Simulation summary

| Compound | Symmetry | Case | Method | Result | experimental value |
|---|---|---|---|---|---|
| RuOCl2 | - | isolated sheet, in-plane strain εxx = εyy = -1% | DFT (PBE) | lattice constant a 3.532 Å; length of lattice vector b 3.637 Å; out-of-plane distance between the outermost atoms 3.260 Å | - |
| half-Heusler TiPtGe | - | - | DFT (PBEsol) | lattice constant a 5.918 Å; ρ 10.11 g/cm^3; mean nearest-neighbour distance 2.563 Å; shortest interatomic distance 2.563 Å | a = 5.935 Å (powder, diffraction) |
| hexagonal TaW3Se8 | P-6m2 | phosphorus-on-selenium substitution (P_Se) (site 2 of 4), x_P = 12.5% | PBE+D3(BJ) | lattice constant a 3.314 Å; cell length c 25.07 Å; doped-site bond distance d_avg, averaged over the 3 nearest neighbours 2.415 Å; volumetric strain based on volume per atom -1.742 % | - |
| η2-AlCu | - | - | DFT (r2SCAN) | lattice constant a 11.96 Å; length of lattice vector b 4.066 Å; cell length c 6.854 Å; lattice angle β of the conventional cell 124.9 deg | - |